orthorhombic YNiMn [No. 51]
functional: TM
volume per atom: 17 Å^3/atom

cubic AuCu [No. 221]
functional: DFT-PBEsol
volume per atom: 14 Å^3/atom
experiment: AuCu (P4/mmm): volume 14.39 Å³/atom (diffraction)

tetragonal GaAlSe2 [No. 140], +1% equibiaxial strain in (001)
functional: PET-MAD-S 1.6 (machine-learned potential)
volume per atom: 24 Å^3/atom

tetragonal CuCdHgGaTe4 [No. 82]
functional: DFT-r2SCAN
volume per atom: 31 Å^3/atom